DFT results

trigonal Mn2NiS2Se (P3m1, #156) (+2% (11-20) biaxial strain) was studied in GGA-PBE, where its density of states within about 0.2 eV of the Fermi level equals 0.497 states/eV per atom, its spin polarisation near the Fermi level equals 26.29 % and its largest spin moment on one atom equals 3.900 μB.

Within GGA-PBEsol, TiMoSi2 (Pmn21) (+4.5% shear strain between [001] and [100]) is found to have a density of states within about 0.2 eV of the Fermi level of 0.508 states/eV per atom, an energy relative to the unstrained cell of 8.210 meV/atom and a shear stress of 4.121 GPa.

Mg4Bi2Se (P4/mmm) was studied in r²SCAN, where its density of states within about 0.2 eV of the Fermi level equals 0.349 states/eV per atom.

Within GGA-PBE, LiAg7 (Fm-3m) (+3% shear strain between [001] and [110]) (remark: doubtful: the k-mesh, or the interpolation on it, may be too coarse) is found to have a density of states within about 0.2 eV of the Fermi level of 0.285 states/eV per atom.

Within SCAN, monoclinic C2Nb3W (Cm, #8) (+1% axial strain in the [001] direction) is found to have a density of states within about 0.2 eV of the Fermi level of 0.391 states/eV per atom.

Within revPBE, trigonal As2CaMn2 (P-3m1, #164) (+2% (0001) biaxial strain) (remark: doubtful) is found to have a density of states within about 0.2 eV of the Fermi level of 0.147 states/eV per atom.

hexagonal niobium monoarsenide (NbAs) (P63/mmc, #194) was studied in WC, where its density of states within about 0.2 eV of the Fermi level equals 0.397 states/eV per atom, its mean Fermi velocity equals 3.221 10⁵ m/s and its energy relative to the I41md structure equals 56.33 meV/atom.

rhombohedral InSe3Tl (R3m, #160) was studied in GGA-PBE (remark: doubtful), where its density of states within about 0.2 eV of the Fermi level equals 0.200 states/eV per atom.

trigonal ordered SnSi1.5Ge0.5C2 (P3m1, #156) (-2.25% (0001) biaxial strain) was studied in LAK, where its density of states within about 0.2 eV of the Fermi level equals 0.138 states/eV per atom.

Within GGA-PBEsol, IrPdNi2Si2Ge2 (Pm) (-1.5% biaxial strain in the (001) plane) is found to have a density of states within about 0.2 eV of the Fermi level of 0.310 states/eV per atom, an energy relative to the unstrained cell of 5.382 meV/atom and a mean in-plane stress, positive in tension of -4.245 GPa.

Within GGA-PBE, trigonal CGe2Si (P3m1, #156) is found to have a density of states within about 0.2 eV of the Fermi level of 0.285 states/eV per atom.

rhombohedral iron sesquioxide (Fe2O3) (R-3c, #167) (biaxially strained by -3% in the (0001) plane, cell otherwise fixed) was studied in revPBE, where its density of states within about 0.2 eV of the Fermi level equals 0.739 states/eV per atom, its spin polarisation near the Fermi level equals -99.81 % and its largest spin moment on one atom equals 0.852 μB. Measurements on unstrained Fe2O3 (R-3c) find an ordered moment of 4.6 μB (for Fe).

tetragonal MoN2Ti (P4/mmm, #123) was studied in GGA-PBE, where its density of states within about 0.2 eV of the Fermi level equals 0.575 states/eV per atom and its mean Fermi velocity equals 5.395 10⁵ m/s.

ZrTiVN (P-6m2) (-3% biaxial strain in the (0001) plane, other dimensions held) was studied in GGA-PBEsol, where its density of states within about 0.2 eV of the Fermi level equals 1.012 states/eV per atom, its energy relative to the unstrained cell equals 34.89 meV/atom and its mean in-plane stress, positive in tension equals -14.14 GPa.

rhombohedral CaHfO6Ru2 (R32, #155) was studied in GGA-PBE, where its density of states within about 0.2 eV of the Fermi level equals 0.502 states/eV per atom, its spin polarisation near the Fermi level equals -65.36 % and its largest spin moment on one atom equals 0.745 μB.

Within r2SCAN+rVV10, hexagonal zinc germanium dinitride (ZnGeN2) (P-6m2, #187) is found to have a density of states within about 0.2 eV of the Fermi level of 0.335 states/eV per atom and a mean Fermi velocity of 3.369 10⁵ m/s.

Within LDA, hexagonal elemental tin (Sn) (P63/mmc, #194) is found to have a density of states within about 0.2 eV of the Fermi level of 0.029 states/eV per atom, a shear modulus (Hill average) of 27.76 GPa, a Young's modulus (Hill average) of 69.32 GPa, an elastic constant C11 of 85.96 GPa, an elastic constant C12 of 29.18 GPa and an elastic constant C13 of 21.82 GPa. Measurements on Sn (I41/amd) find a Young's modulus of 55 GPa (298 K). Measurements on Sn (β (tetragonal), I41/amd) find a shear modulus of 20.6 GPa.

Within WC, orthorhombic AgPt2Zn (Pmmm, #47) (-1% (100) biaxial strain) is found to have a density of states within about 0.2 eV of the Fermi level of 0.335 states/eV per atom and a mean Fermi velocity of 8.115 10⁵ m/s.

L11 CuPt (R-3m, #166) was studied in GGA-PBEsol (remark: doubtful), where its density of states within about 0.2 eV of the Fermi level equals 0.424 states/eV per atom.

hexagonal CHf2S (P63/mmc, #194) (cell parameters taken from Nb2SC) was studied in LDA, where its density of states within about 0.2 eV of the Fermi level equals 0.160 states/eV per atom.

Within GGA-PBEsol, Ni4GeSi3 (R3) is found to have a density of states within about 0.2 eV of the Fermi level of 0.368 states/eV per atom.

Within r²SCAN, HfTi3 (Imm2) (-1.2% uniaxial strain along [100]) is found to have a density of states within about 0.2 eV of the Fermi level of 0.874 states/eV per atom and a mean Fermi velocity of 3.109 10⁵ m/s.

rhombohedral CNTi2 (R-3m, #166) (cell parameters taken from Hf2CN) was studied in revPBE, where its density of states within about 0.2 eV of the Fermi level equals 0.453 states/eV per atom and its mean Fermi velocity equals 4.590 10⁵ m/s.

Within LDA, cubic CuNi (Pm-3m, #221) (remark: doubtful) is found to have a density of states within about 0.2 eV of the Fermi level of 1.216 states/eV per atom.